[TM] ordered RuAl1.5Ga0.5 (space group C2, No. 5): theoretical band gap Eg = 0.18 eV
[PBEsol] NbCu2, (110)-oriented film, ~10 Å slab cut parallel to {100} of the cubic parent structure, with Ru occupying the outermost Cu sites: theoretical band gap Eg = 0.00 eV
[vdW-DF-C09] Pd2AgSn (space group C2/m, No. 12): theoretical band gap Eg = 0.00 eV
[LDA] GeAsSe (space group C2/m, No. 12), 2D sheet, 5-layer-thick film: theoretical band gap Eg = 0.21 eV
[PBEsol] NbRu2Zn (space group Immm, No. 71): theoretical band gap Eg = 0.00 eV
[HSE06] LuScC3N6 (space group R3): theoretical band gap Eg = 4.57 eV
[PBEsol+D3(BJ)] InAlPSb(010) (space group Cc, No. 9), 17.0-Å-thick slab: theoretical band gap Eg = 0.93 eV
[GW (G₀W₀@HSE06)] CdSiSbAs (space group I2_12_12_1, No. 24): theoretical band gap Eg = 0.96 eV
[LDA] ScMn4P2(100) (space group P4_2/mnm, No. 136), 13.5-Å-thick slab (remark: doubtful): theoretical band gap Eg = 0.00 eV
[PBEsol] ZrCuGa (space group Pnma), (100) surface, 12.9 Å film: theoretical band gap Eg = 0.00 eV
[HISS+SOC] TaRu3Al2(110) (space group P4/mmm, No. 123), 4.3-Å-thick slab: theoretical band gap Eg = 0.00 eV
[r2SCAN] Sr3Zn3CdIn2Ga6 (space group C2): theoretical band gap Eg = 0.00 eV
[PBEsol] VMnFeGa(110) (space group F-43m, No. 216), 8.0-Å-thick slab (remark: doubtful): theoretical band gap Eg = 0.00 eV
[HISS] Mn3Ga4 (space group R-3m), (10-11) surface, 10.6 Å film: theoretical band gap Eg = 0.00 eV
[PBEsol+DMFT] Nb2RuCo3(10-10) (space group P6_3/mmc, No. 194), 4.1-Å-thick slab: theoretical band gap Eg = 0.00 eV
[HISS+SOC] PtTe2 (space group P6_3mc, No. 186): theoretical band gap Eg = 0.00 eV [observed: PtTe2 (layered 1T, P-3m1): band gap = 0.5 eV (monolayer, scanning tunneling spectroscopy)]
[HSE12] MgPbF6(11-20) (space group R-3, No. 148), 13.3-Å-thick slab: theoretical band gap Eg = 5.27 eV
[HSE06] HfPt3Pd4 (space group Immm, No. 71): theoretical band gap Eg = 0.00 eV
[HSE06] SrCa3Zn (space group Cm), (010) surface, 4.1 Å film: theoretical band gap Eg = 0.00 eV
[r2SCAN] PtAgCu2Al6 (space group Cm, No. 8): theoretical band gap Eg = 0.00 eV
[LDA] Na4NiPtSe4 (space group Cm, No. 8): theoretical band gap Eg = 0.25 eV
[LDA] Ti4CO (space group I4_1md, No. 109): theoretical band gap Eg = 0.00 eV
[HSE03] Cu8In (space group I4/mmm, No. 139): theoretical band gap Eg = 0.00 eV
[HSE06] W2Cr, (101)-oriented film, ~12 Å slab cut parallel to {310} of the cubic parent structure, with Mo occupying the outermost W sites: theoretical band gap Eg = 0.00 eV